First-principles data

With HSE06+BSE, we obtain for tetragonal Al2 Ga1 N3 (I-4m2, tetragonal) (under 1.5 GPa) a refractive index at 589 nm with excitons of 2.324. Measurements on Al2 Ga1 N3 (alloy, P63mc) find a refractive index of 2.176 (film, in the basal plane, prism coupling at 632.8 nm).
With DFT (LDA), we obtain for rhombohedral Al3 O6 Sc1 (R-3, rhombohedral) a volume of 9.5 Å³/atom.
Calculations on hexagonal N2 Te1 Zr2 (P63/mmc, hexagonal) (-1% (0001) biaxial strain) with DFT-HSE06 yield a density of states within about 0.2 eV of the Fermi level of 0.065 states/eV per atom, an energy relative to the unstrained cell of 3.116 meV/atom and a mean in-plane stress, positive in tension of -3.072 GPa.
With r²SCAN+SOC, we obtain for rhombohedral In1 Mg3 Rh3 (R-3m, rhombohedral) a volume of 17.1 Å³/atom.